{"formula": "CdI2-type HfS2", "xc": "HSE06+D3(BJ)", "calculated band gap [eV]": 1.86, "observed": "band gap 1.96 eV (indirect)"}
{"formula": "tetragonal Cd2NiCo", "sg": "P4/mmm, tetragonal", "xc": "PBEsol+DMFT", "largest lasting moment of a d shell in the paramagnet [μB]": 0.599, "largest instantaneous moment of a d shell [μB]": 1.454, "mass enhancement of the quasiparticles": 2.085}
{"formula": "tetragonal CdCN2", "sg": "I-4m2, tetragonal", "xc": "DFT (LDA)", "elastic constant C44 [GPa]": 6.14}
{"formula": "orthorhombic WBa2O5", "sg": "Pnma, orthorhombic", "case": "uniaxial ε_[001] = +3%, ε⊥ = 0", "xc": "DFT-HSE06", "calculated smallest direct gap [eV]": 4.298, "observed": "unstrained WBa2O5 (Pnma): band gap 3.9 eV (powder, UV-vis diffuse reflectance)"}